DFT results

[r2SCAN+rVV10] CsLa8Au2Sn2As5Te2 in R-3m: volume per atom = 31.2 A^3/atom
[r2SCAN] Ni5Cd2GeB2 in P4/mbm: volume per atom = 11.5 A^3/atom
[r2SCAN+rVV10] orthorhombic vanadium(V) oxyfluoride (VOF3) in Cmc21: volume per atom = 12.0 A^3/atom [expt.: VOF3 (P21/c): volume 13.02 Å³/atom (183 K, diffraction)]
[r2SCAN] triclinic Li4WO5 in P-1: volume per atom = 8.8 A^3/atom
[r2SCAN] triclinic sodium disulfate (Na2S2O7) in P-1: volume per atom = 12.7 A^3/atom [expt.: volume 12.47 Å³/atom (diffraction)]
[r2SCAN+U+rVV10] triclinic Na2Co5O10 in P-1: volume per atom = 10.9 A^3/atom
[r2SCAN] monoclinic Hf8ON2 in C2/m: volume per atom = 16.7 A^3/atom
[r2SCAN+rVV10] trigonal BiNb18Sb10Te31 in P3m1: volume per atom = 24.0 A^3/atom
[r2SCAN+rVV10] rhombohedral Sc4AsS4 in R-3m: volume per atom = 20.4 A^3/atom
[r2SCAN+U+rVV10] orthorhombic BaNiO2 in Cmcm: volume per atom = 15.4 A^3/atom [expt.: volume 15.58 Å³/atom (diffraction)]
[revTPSS] tetragonal Mg4In2N in I41/amd: volume per atom = 18.1 A^3/atom
[r2SCAN+rVV10] tetragonal niobium arsenide (NbAs) in I41md: volume per atom = 17.4 A^3/atom [expt.: volume 17.39 Å³/atom (diffraction)]
[r2SCAN] SrLa3Al2Ir2O12 in R-3: volume per atom = 11.7 A^3/atom
[r2SCAN] trigonal TiMo5HTe8 in P31: volume per atom = 24.7 A^3/atom
[r2SCAN+U] cubic manganese pyroantimonate (Mn2Sb2O7) in Fd-3m: volume per atom = 11.9 A^3/atom [expt.: Mn2Sb2O7 (P3121): volume 11.81 Å³/atom (diffraction)]
[r2SCAN] rhombohedral Bi2Se2S in R-3m: volume per atom = 29.2 A^3/atom
[rev-vdW-DF2] Bi2TeS2 in P321: volume per atom = 30.2 A^3/atom
[r2SCAN+rVV10] orthorhombic Sr3TeSe2 in Immm: volume per atom = 32.6 A^3/atom
[r2SCANh] rhombohedral ordered Mg2.8125Cd0.1875N2 in R3: volume per atom = 12.4 A^3/atom
[r2SCAN+rVV10] cubic SnN2 in Pa-3: volume per atom = 10.9 A^3/atom
[r2SCAN] hexagonal Cr3SiTe3 in P63/m: volume per atom = 24.4 A^3/atom
[r2SCAN] hexagonal Zr5InBi3 in P63/mcm: volume per atom = 23.1 A^3/atom
[r2SCAN] trigonal Mg3Be10N8 in P-3m1: volume per atom = 7.6 A^3/atom
[r2SCAN] rhombohedral Ti7Ta2Sn2C6As2 in R-3m: volume per atom = 13.4 A^3/atom